r2SCAN+rVV10 run on Ga2Ni4TiY (space group P-6m2) finished: formation energy = -0.5 eV/atom
MACE-MPA-0 (machine-learned potential) run on Sc4Y (space group I4/mmm) (remark: without LO-TO splitting) finished: highest zone-center phonon frequency = 198 cm-1
HSE06 run on AgHgI5Zn (space group P1) finished: computed band gap = 2.8 eV
PET-OMat-S (machine-learned potential) run on Mg2Cd2S3Se (space group P3m1) (remark: without LO-TO splitting) finished: highest zone-center phonon frequency = 352 cm-1
DSH run on GeO2 (space group P1) finished: computed smallest direct gap = 8.778 eV; vs observed: GeO2 (rutile, P42/mnm): band gap = 4.68 eV
PBEsol run on In3Pd2Rh (space group P4/mmm) finished: density of states within about 0.2 eV of the Fermi level = 0.456 states/eV per atom, elastic constant C11 = 153.1 GPa, elastic constant C12 = 157.6 GPa, elastic constant C13 = 139.6 GPa, elastic constant C33 = 166.4 GPa, elastic constant C44 = 71.38 GPa
BEEF-vdW run on AgAlLa4 (space group P4/mmm) finished: computed band gap = 0.0 eV
HSE06 run on RbCsMgBrCl3 (space group I4mm), +3% biaxial strain in the (001) plane finished: volume = 33 Å³/atom
WC run on Cs2CdSnBr6 (space group Fm-3m) finished: mean electron effective mass = 0.23 m_e
MACE-MPA-0 (machine-learned potential) run on Ag3As (space group Pmmn) finished: lowest optical phonon at the zone centre (negative if imaginary) = 41.63 cm⁻¹
r2SCAN run on cubic diamond (C), +2.4% strain applied along the [111] axis (remark: without LO-TO splitting) finished: highest zone-center phonon frequency = 1318 cm-1; vs observed: unstrained C (diamond, Fd-3m): highest zone-centre phonon = 1332 cm⁻¹ (single crystal, T2g, Raman)
MACE-MPA-0 (machine-learned potential) run on NiW2 (space group Cmmm) finished: lowest optical phonon at the zone centre (negative if imaginary) = 86.70 cm⁻¹
r2SCAN+D3(BJ) run on Br3ClSe4V4 (space group Cm) finished: formation energy = -1.2 eV/atom
HSE03 run on HfNbO4 (space group I-4m2), pressure: 8 GPa finished: density of states within about 0.2 eV of the Fermi level = 0.572 states/eV per atom
r2SCAN run on AgC2KN2 (space group C2/m) finished: volume = 23 Å³/atom; vs observed: AgC2KN2 (P-31c): volume = 23.02 Å³/atom (diffraction)
PBEsol run on Br4CsRb (space group C2/m) finished: static dielectric constant = 10
LDA run on Ag2ZnSiSe2S2 (space group C2) finished: volume = 21 Å³/atom
mBEEF run on CoGeNi2PtSi (space group P4mm) finished: volume = 12 Å³/atom
EAM (force field) run on Ag3Ti (space group P6_3/mmc), (0001)-plane biaxial strain: +2%, cell clamped out of plane (remark: without LO-TO splitting) finished: highest zone-center phonon frequency = 200 cm-1
vdW-DF-cx run on In3AlAs2Sb2 (space group P3m1) (remark: doubtful: it includes the strain energy of another functional's geometry) finished: formation energy = -0.1 eV/atom
HSE06 run on NTi2 (space group P-3m1), shear strain of +3.6% between the [11-20] and [1-100] directions finished: lowest optical phonon at the zone centre (negative if imaginary) = 187.9 cm⁻¹
DD-r2SCANH+SOC run on FO2PbSb (space group P2_1/m) finished: computed band gap = 4.5 eV
r2SCAN run on Au5La (space group P6/mmm) finished: formation energy = -0.5 eV/atom
r2SCAN run on CdCu2S2Se2V (space group Fmm2) finished: density of states within about 0.2 eV of the Fermi level = 0.346 states/eV per atom, spin polarisation near the Fermi level = 98.95 %, largest spin moment on one atom = 1.310 μB
LDA run on BeMn3Ta2 (space group R-3m) finished: density of states within about 0.2 eV of the Fermi level = 1.164 states/eV per atom
PBEsol run on Al4CuTi (space group Cmmm) finished: volume = 18 Å³/atom
PET-OMAD-S (machine-learned potential) run on Ca3GaZn2 (space group P4/mmm), biaxial ε∥ = -0.5%, (100) plane finished: volume = 23 Å³/atom
r2SCAN run on Mg3SSe2 (space group Immm) finished: shear modulus (Hill average) = 49.99 GPa, Young's modulus (Hill average) = 121.5 GPa, Poisson's ratio (Hill average) = 0.215, longitudinal speed of sound in a polycrystal = 6.063 km/s, transverse speed of sound in a polycrystal = 3.653 km/s
r2SCAN run on C3Nb3TaW2 (space group P3m1) finished: lattice constant a = 3.106 Å, lattice constant c = 14.50 Å, density = 11.84 g/cm³, mean distance to the nearest neighbour = 2.160 Å
r2SCAN run on Mn2TaTi4V3 (space group Amm2), +3% axial strain along [100] at fixed cross-section finished: lowest optical phonon at the zone centre (negative if imaginary) = 79.99 cm⁻¹
HSE06 run on Ni7Ru (space group Fm-3m) finished: net magnetic moment = 1.1 μB/atom
vdW-DF-cx run on AsGa2In2P2Sb (space group Pm), pressure: 1 GPa finished: computed band gap = 0.0 eV